Computed values

Compound; Space group; Case; measured; Theory; Remark; Result
LiO; P-62m, No. 189; -; LiO (P63/mmc): optical gap 3.0 eV (powder, 295 K, UV/Vis diffuse reflectance); M11; -; computed Eg^dir 10.98 eV
K2AlInO4; P2/m, No. 10; -; -; DD-RSH-CAM+SOC; -; computed Eg^dir 6.381 eV
In2AlPSb2; I-4m2; -; -; GGA-PBEsol; -; computed Eg^dir 0.198 eV
MgBeGe2P4; I-4, No. 82; +2% biaxial strain in the (110) plane; -; HSE; -; "computed Eg^dir 1.866 eV; E(ε) − E(0) 8.295 meV/atom; mean biaxial stress (tension positive) 3.317 GPa"
Li2TlCl3; Immm, No. 71; -; -; DFT-LDA; -; computed Eg^dir 3.773 eV
ZnSnP2; P-4m2, No. 115; +1.6% biaxial strain in the (001) plane, other dimensions held; unstrained ZnSnP2 (I-42d): band gap 1.66 eV (298 K, direct); CAM-B3LYP; -; computed Eg^dir 3.579 eV
InAl2As2Bi; P3m1, No. 156; on the lattice of InAl2As2Sb; -; mTASK; -; computed Eg^dir 0.945 eV
famatinite Cu3SbS4; I-42m; -; band gap 0.74 eV (famatinite, 298 K); HSE; doubtful; computed Eg^dir 0.435 eV